DFT results

Compound  Space group  Method  Result  measured
Ba2ScF8  C2/m  r²SCAN  calculated least direct gap 0.41 eV  -
CaCu2S2  Pnma  HSE  calculated least direct gap 1.96 eV; calculated band gap with spin-orbit coupling 1.95 eV  -
Ba2ScInTe5  Cmc21  HSE  calculated least direct gap 1.50 eV; calculated band gap with spin-orbit coupling 1.23 eV; calculated least direct gap with spin-orbit coupling 1.23 eV  -
TaS4  C2/c  HSE  calculated least direct gap 1.40 eV; calculated band gap with spin-orbit coupling 1.29 eV; calculated least direct gap with spin-orbit coupling 1.40 eV  -
CaIn2F8  C2/m  r²SCAN  calculated least direct gap 5.02 eV  -
Fr2Rh3S4  Fmmm  HSE  calculated least direct gap 1.94 eV  -
CsInSnCl6  P312  HSE  calculated least direct gap 4.04 eV; calculated band gap with spin-orbit coupling 3.78 eV; calculated least direct gap with spin-orbit coupling 4.03 eV  -
MgHg4S5  I-4m2  HSE  calculated least direct gap 0.96 eV; calculated band gap with spin-orbit coupling 0.93 eV; calculated least direct gap with spin-orbit coupling 0.93 eV  -
KCu3S2  C2/m  HSE  calculated least direct gap 1.62 eV; calculated band gap with spin-orbit coupling 1.53 eV  band gap 1.46 eV (powder, UV-vis absorption)
SrSnS2  P4/mmm  HSE  calculated least direct gap 0.26 eV; calculated band gap with spin-orbit coupling 0.17 eV; calculated least direct gap with spin-orbit coupling 0.17 eV  -
Ca2V(PO4)(P2O7)  P21/c  r²SCAN+U  calculated least direct gap 1.79 eV  -
BaCuCrF7  Cc  r²SCAN+U  calculated least direct gap 1.14 eV  -